Calculated properties

Measurements on SnO2 (P42/mnm) find a volume of 11.92 Å³/atom (diffraction). DFT (PBE) gives tin dioxide (SnO$_{2}$) (P6$_{2}$22, hexagonal) an average volume per atom of 23.2 Å³ per atom.
In the lab, Fe (Im-3m) shows a saturation moment per atom of 2.22 μB (ground state). DFT (PBE) predicts that bcc iron (Im-3m, cubic) has a magnetic moment of 2.23 Bohr magnetons per atom.
DFT (PBE) predicts that Al2 B2 Ga1 N5 (R3m, rhombohedral) has a lattice constant a of 2.940 Å, a lattice parameter c of 36.07 Å, a crystal density of 3.974 g/cm^3, a mean nearest-neighbour (NN) spacing of 1.713 Å, a shortest bond length from B to its first coordination sphere of 1.522 Å and a longest B bond length in the first coordination shell of 1.528 Å.
DFT (PBEsol) gives O6 Sr2 Ta1 Ti1 (P4/mmm, tetragonal) a lattice constant a of 3.967 Å, a lattice parameter c of 7.938 Å, a crystal density of 6.646 g/cm^3, a mean nearest-neighbour (NN) spacing of 2.126 Å, a shortest bond length from Ta to its first coordination sphere of 1.984 Å and a longest Ta bond length in the first coordination shell of 1.986 Å.
DFT (PBEsol) predicts that As6 Ga5 In1 (P3m1, trigonal) (uniaxially strained by -1% along [0001]) has an average volume per atom of 23.4 Å³ per atom.
DFT (PBEsol) predicts that Mo1 Si6 V1 Zr1 (P2, monoclinic) has an average volume per atom of 14.0 Å³ per atom.
HSE06@PBE predicts that Cd2Zn2Se3Te (Cm) (-4.5% biaxial strain in the (001) plane) has a calculated E$_{g}$ (direct) of 0.876 eV.
PET-OMat-S (machine-learned potential) gives ordered PbSe$_{0.2}$Te$_{0.8}$ (I4/mmm, tetragonal) an average volume per atom of 34.4 Å³ per atom.
PET-OMAD-S (machine-learned potential) predicts that C1 Hf6 N3 (Pm, monoclinic) has a lowest Γ-point phonon frequency excluding acoustic modes (imaginary reported as negative) of 87.96 1/cm.
rigid-ion Morse (force field) gives Cu2O (Pn-3m) (+3% uniaxial strain along [111], other dimensions held) an E$_{strained}$ − E$_{unstrained}$ of 4.841 meV atom⁻¹ and a uniaxial stress (tension positive) of 3.916 GPa.
DFT (PBE) predicts that O6 Re1 W1 (P4/mmm, tetragonal) (remark: doubtful) has a shortest bond length from O to its first coordination sphere of 1.872 Å.
DFT (PBE) gives an atomically thin sheet of ordered GeS$_{0.5}$Se$_{0.5}$ (biaxially strained in plane by +2%) a lowest Γ-point phonon frequency excluding acoustic modes (imaginary reported as negative) of 45.21 1/cm.
PBEsol+D3(BJ) gives ordered Mg$_{0.5}$Zn$_{0.5}$O (R3m, rhombohedral) (under biaxial strain of +2.4% in the (0001) plane) a m$_{e}$* of 0.23 m_e.
Experimentally, PdTi (Pm-3m) has a = 3.18 Å (diffraction). DFT (PBEsol) predicts that B2 PdTi has a crystal density of 8.340 g/cm^3, a mean nearest-neighbour (NN) spacing of 2.712 Å, a lattice constant a of 3.132 Å and a mean distance d$_{avg}$ of the 8 nearest atoms from the Pd site of 2.712 Å.
In the lab, unstrained AlSb (F-43m) shows a band gap of 1.63 eV (300 K, bulk). GLLB-SC predicts that wurtzite AlSb (P63mc) (+1% biaxial strain in the (11-20) plane, other dimensions held) has a calculated E$_{g}$ of 1.77 eV.
PET-MAD-S 1.6 (machine-learned potential) gives Nb1 O5 Ta1 (P2$_{1}$/m, monoclinic) (under biaxial strain of +1.6% in the (001) plane, other dimensions fixed) an E$_{strained}$ − E$_{unstrained}$ of 7.330 meV atom⁻¹ and a mean in-plane stress (negative in compression) of 4.985 GPa.